DFT results

compound & space group & system & functional & remark & result & experiment \\
\hline
AlB4P3As2 & R3m & at 6 GPa & PET-OMAD-S (machine-learned potential) & without LO-TO splitting & ω$_{max}$(Γ) 785 cm⁻¹ & - \\
Si$_6$GeC$_5$ & P31m & +1.5% shear strain between [1-100] and [0001] & LDA & - & energy relative to the unstrained structure 0.999 meV/atom; σ$_{shear}$ 1.866 GPa & - \\
blue gold (AuIn$_2$) & - & +0.8% uniaxial strain along [111] & PBEsol & - & computed electronic band gap 0.00 eV & unstrained AuIn2 (Fm-3m): band gap = 0 eV (a metal, no gap) \\
Zr8LiPdAg2 & I4/mmm & - & GAM & - & mean density of states in a window of roughly ±0.4 eV centred on E$_F$ 0.732 states/eV per atom; energy of mixing ΔE$_{mix}$ (reference states: Zr$_4$PdAg and Zr$_4$LiAg, both in space group P4/mmm) 2.152 meV/atom & - \\
ordered Hg$_{0.5}$Cd$_{0.5}$S$_{0.5}$Se$_{0.5}$ & P6$_3$mc & - & BEEF-vdW & without LO-TO splitting & ω$_{max}$(Γ) 255 cm⁻¹ & - \\
AuAlI$_4$ & I-4 & - & r2SCAN & doubtful & hole eff. mass (directional harmonic avg.) 1.157 m_0 & - \\
TaRuP & F-43m & on the lattice of TaRuAs & r2SCAN & - & average nearest-neighbor distance ⟨d$_{NN}$⟩ 2.570 Å; average P-site bond length (4 nearest neighbors) 2.570 Å & - \\
WIr$_7$ & Fm-3m & - & BEEF-vdW & - & Hill-averaged Poisson ratio 0.234; longitudinal sound velocity v$_l$ (polycrystalline) 5.352 km/s; shear sound speed (polycrystalline) 3.154 km/s; Debye temperature (elastic) 424.2 K & - \\
Al2NP & Pmn21 & at 6 GPa & PBEsol+D3 & - & V/N 13.9 Å3/atom & - \\
WNbGe2 & P-6m2 & - & vdW-DF3-opt2 & - & mean density of states in a window of roughly ±0.2 eV centred on E$_F$ 0.570 states/eV per atom; Fermi-surface average of v$_F$ 3.966 10⁵ m/s & - \\
Ag2Ga2STe3 & C2 & at 4.5 GPa & HISS+SOC & - & V/N 26.0 Å3/atom & - \\
SrPt$_2$B$_2$C & I4/mmm & - & PET-OMat-S (machine-learned potential) & - & single-crystal elastic constant C44 64.62 GPa; Hill-averaged Poisson ratio 0.312; longitudinal sound velocity v$_l$ (polycrystalline) 5.175 km/s; shear sound speed (polycrystalline) 2.703 km/s; Debye temperature (elastic) 377.4 K & - \\
Ta$_4$Nb$_7$Mo & I4/mmm & - & SevenNet-0 (machine-learned potential) & - & E$_{form}$ -0.06 eV/atom & - \\
ordered Ba$_{0.25}$Sr$_{0.75}$Al$_2$ & P3m1 & - & PET-OMat-S (machine-learned potential) & without LO-TO splitting & ω$_{max}$(Γ) 256 cm⁻¹ & - \\
RuCuAl$_2$ & Cmmm & - & r²SCAN+rVV10 & - & V/N 13.0 Å3/atom & - \\
Mo2MnVPt4 & Cmmm & - & PBEsol & without LO-TO splitting & ω$_{max}$(Γ) 251 cm⁻¹ & - \\
Al$_3$PAsSb & Imm2 & - & MS0 & - & computed lowest direct bandgap 1.745 eV & - \\
Sc6SiGeC2 & Fm-3m & - & r2SCAN & - & ρ 3.779 g/cm3; average nearest-neighbor distance ⟨d$_{NN}$⟩ 2.396 Å; a-axis length 8.851 Å; average bond length from Si to its 12 closest atoms 3.129 Å; average bond length from Ge to its 12 closest atoms 3.129 Å & - \\
Hg$_2$ZnTe$_3$ & Imm2 & - & Stillinger-Weber (force field) & - & V/N 31.8 Å3/atom & - \\
Cd$_2$GaAl$_2$ & P2/m & - & r2SCAN & - & mean density of states in a window of roughly ±0.2 eV centred on E$_F$ 0.384 states/eV per atom; Drude plasma energy ħω_p averaged over directions 10.17 eV; direction-averaged resistivity scaling figure of merit (ρ$_{0λ}$) 6.748 10⁻¹⁶ Ω m² & - \\
SrBe$_2$PAs & I4mm & - & PBEsol & - & lowest zone-center optical phonon frequency (negative if imaginary) 94.50 cm⁻¹ & - \\
ordered Mg$_{0.5}$Cd$_{0.5}$S$_{0.5}$Se$_{0.5}$ & P6$_3$mc & - & PBEsol & - & V/N 25.3 Å3/atom & - \\
Sr2PdPtGe6 & Amm2 & - & MACE-MPA-0 (machine-learned potential) & - & lowest zone-center optical phonon frequency (negative if imaginary) 64.66 cm⁻¹ & - \\
Rh$_2$ZnAl & Fm-3m & +2% uniaxial strain along [001] & SOGGA11 & - & lowest zone-center optical phonon frequency (negative if imaginary) 166.2 cm⁻¹ & - \\